- La2O5Zn2 [Pnma, no. 62]: r²SCAN enthalpy of formation -2.72 eV atom⁻¹
- La8MgO26Si6Sr [P3, no. 143]: r²SCAN computed electronic band gap 5.18 eV
- IrTaTi4(21-1) surface [C2/m, no. 12]: r²SCAN surface energy γ 2.33 J m-2
- CGa3N3Si [P3m1, no. 156]: r²SCAN magnetization M 0.00 μB/atom
- As2SnZn [R3m, no. 160]: r²SCAN+rVV10 B0 62 GPa
- Ni7GeAs2 [I4/mmm]: r²SCAN crystal density 8.54 g/cm3, formation energy ΔEcp relative to the most competing phases 22 meV atom⁻¹, E_coh per atom 4.44 eV atom⁻¹, total density of states (TDOS) at EF 0.39 per eV per atom
- CaN10Si7(011) surface [Pc, no. 7]: r²SCAN (remark: may be polar) surface energy γ 2.27 J m-2
- schafarzikite-type O4Sb2Zn(110) surface: r²SCAN+rVV10 ionization potential (IP) 6.43 eV
- ordered ZnSe0.8S0.2 [I-4, no. 82]: HSE06 computed direct gap Eg^dir 2.64 eV [expt.: ZnSe0.8S0.2 (P63mc): band gap 2.84 eV (nanostructure, UV-vis absorption edge)]
- Bi2CsTl5(001) surface [Immm, no. 71]: r²SCAN (remark: on (001), C next to Cs and Tl, H to Tl) energy barrier for CH4 dissociation from the molecularly adsorbed state (r²SCAN) 2.71 eV, r²SCAN barrier height Eb for dissociative chemisorption of gaseous CH4 2.629 eV, r²SCAN co-adsorption energy of adjacent CH4 fragments 2.05 eV, ETS for CH4 dissociation in r2SCAN 2.63 eV
- Al7O48RuY24 [P1, no. 1]: r²SCAN enthalpy of formation -3.64 eV atom⁻¹
- GeO3Pb [R-3, no. 148]: HSE06 computed direct gap Eg^dir 4.09 eV, computed band gap including spin-orbit coupling 3.72 eV [expt.: GeO3Pb (phase not stated): optical gap 3.94 eV (powder, nanostructure, flower-like microstructures of nanorods 100-300 nm wide, optical absorption edge)]
- BeS4Zn3 [R3m, no. 160]: r²SCAN+rVV10 crystal density 3.82 g/cm3, formation energy ΔEcp relative to the most competing phases 36 meV atom⁻¹, E_coh per atom 3.66 eV atom⁻¹
- As7Ni12Y2(21-31) surface [P-6, no. 174], spin-unpolarized: r²SCAN surface energy γ 1.25 J m-2
- BaMg12 [I4/mmm, no. 139]: r²SCAN+rVV10 elongation of the equilibrium crystal habit 1, ECS flatness 1.079, area fraction of the dominant facet family in the Wulff shape 19 %, area-averaged γ of the equilibrium crystal shape (ECS) 0.82 J m-2, ΔEf (5 nm particle) 0.115 eV atom⁻¹, degree of sphericity of the equilibrium crystal habit 0.98
- RuW7S16 [Cm]: HSE06+D3 magnetization M 0.00 μB/atom
- Li2N2Th [P-3m1, no. 164]: r²SCAN volume per atom 13.0 Å^3/atom [expt.: Li2N2Th (P-3): volume 13.11 Å³/atom (diffraction)]
- CaO6V2 [C2/m, no. 12]: r²SCAN+U enthalpy of formation -2.69 eV atom⁻¹ [expt.: formation enthalpy -2335.5 kJ/mol (298 K)]
- Ga5Gd3O12 garnet: r²SCAN computed electronic band gap 4.05 eV [expt.: band gap 5.7 eV (garnet, 298 K)]
- Ca2O8Sn3 [R-3m, no. 166]: HSE06 computed direct gap Eg^dir 4.35 eV, crystal density 5.19 g/cm3, formation energy ΔEcp relative to the most competing phases 9 meV atom⁻¹
- Gd3AlO6 [Cmc21], compare: mixture: LDA band gap calculated within the local density approximation 3.19 eV
- CrB-type YGe [Cmcm]: r²SCAN+rVV10 magnetization M 0.00 μB/atom
- Hg5Te8Tl2(101) surface [I-4m2, no. 119]: r²SCAN+rVV10 surface energy γ 0.28 J m-2
- BiSc3Te2 [Immm, no. 71]: r²SCAN+rVV10 (remark: 100% if the elements aren't told apart) area fraction of the dominant facet family in the Wulff shape 67 %